At the MACE-MPA-0 (machine-learned potential) level, rock-salt SrS [Fm-3m, no. 225] (uniaxial strain ε = +0.5% along [001]) shows a volume per atom of 27.9 Å3/atom. Measurements on unstrained SrS (Fm-3m) find a volume of 27.27 Å³/atom (diffraction).
At the r2SCAN level, α-Ti [P63/mmc, no. 194] (under biaxial strain of -2.4% in the (0001) plane) shows a volume per atom of 16.8 Å3/atom. Experiment gives unstrained Ti (P63/mmc) a volume of 17.66 Å³/atom (diffraction).
At the PET-OMAD-S (machine-learned potential) level, Rb3AgBr4 [Pm-3m, no. 221] shows a volume per atom of 35.3 Å3/atom.
At the vdW-DF-C09 level, TiCd [P4/nmm, no. 129] (under biaxial strain of +1% in the (001) plane) shows a volume per atom of 18.3 Å3/atom. In experiments on unstrained TiCd (P4/nmm), the volume is 18.88 Å³/atom (diffraction).
According to rigid-ion Morse (force field), rock-salt SrO [Fm-3m, no. 225] has a volume per atom of 17.0 Å3/atom. In experiments on it, the volume is 17.01 Å³/atom (diffraction).
According to PET-OMat-S+D3(BJ) (machine-learned potential), cubic BAs [F-43m] has a volume per atom of 13.6 Å3/atom. As measured, it has a volume of 13.63 Å³/atom (diffraction).
According to PBEsol, NiAl [R-3m] has a volume per atom of 12.2 Å3/atom. When NiAl (Pm-3m) is measured, the volume is 11.96 Å³/atom (diffraction).
At the revPBE+D3(BJ) level, rutile SnO2 [P42/mnm, no. 136] (under biaxial strain of +3% in the (001) plane) shows a volume per atom of 13.3 Å3/atom. Experimentally, unstrained SnO2 (P42/mnm) has a volume of 11.91 Å³/atom (diffraction).
According to LDA, GaN (under biaxial strain of -2.25% in the (0001) plane) has a volume per atom of 10.8 Å3/atom. When unstrained GaN (P63mc) is measured, the volume is 11.52 Å³/atom (diffraction).
At the PBEsol level, hexagonal diamond Si [P63/mmc, no. 194] (uniaxial strain ε = +1.6% along [11-20]) shows a volume per atom of 20.2 Å3/atom. When unstrained Si (Fd-3m) is measured, the volume is 20.02 Å³/atom (diffraction).
At the PBE level, Li2AlZn [F-43m, no. 216] (superlattice with a 1 + 1 repeat) shows a volume per atom of 15.0 Å3/atom.
According to PBEsol, ordered Hg0.5Zn0.5Te [R3m, no. 160] has a volume per atom of 31.2 Å3/atom.
According to PBE, CdSe [Cmc21, no. 36] has a volume per atom of 29.9 Å3/atom. Measurements on CdSe (P63mc) find a volume of 28.05 Å³/atom (diffraction).
According to PBEsol, C15 ZrMo2 [Fd-3m] (+1.2% biaxial strain in the (001) plane) has a volume per atom of 18.0 Å3/atom. In the lab, unstrained ZrMo2 (Fd-3m) shows a volume of 18.36 Å³/atom (diffraction).
According to r2SCAN, B1 ScN (under biaxial strain of +2.25% in the (001) plane) has a volume per atom of 11.8 Å3/atom. Experiment gives unstrained ScN (Fm-3m) a volume of 10.94 Å³/atom (diffraction).
At the EAM (force field) level, Zr2Ni [I4/mcm, no. 140] (3 GPa) shows a volume per atom of 17.4 Å3/atom. In experiments on Zr2Ni (I4/mcm) at ambient pressure, the volume is 18.47 Å³/atom (diffraction).
At the PBEsol level, InAl2PAs2 [P3m1, no. 156] (uniaxial strain ε = -1.5% along [1-100]) shows a volume per atom of 23.5 Å3/atom.
According to PBEsol, Al2GaN3 [I4/mmm, no. 139] has a volume per atom of 8.7 Å3/atom.
According to LDA, delta-Al3Ni2 (4 GPa) has a volume per atom of 12.8 Å3/atom.
At the PBEsol level, RhTe [P63/mmc] shows a volume per atom of 19.5 Å3/atom. As measured, it has a volume of 19.51 Å³/atom (diffraction).
According to r2SCAN, TiNbC2 [P-3m1, no. 164] has a volume per atom of 11.3 Å3/atom.
According to optB88-vdW, TaNbMo [P3m1] has a volume per atom of 17.3 Å3/atom.
At the PET-OMat-S (machine-learned potential) level, Hf2TaWN2 [P4mm, no. 99] shows a volume per atom of 14.2 Å3/atom.
At the PBEsol level, Hf2Ge [I4/mcm, no. 140] (9 GPa) shows a volume per atom of 17.7 Å3/atom.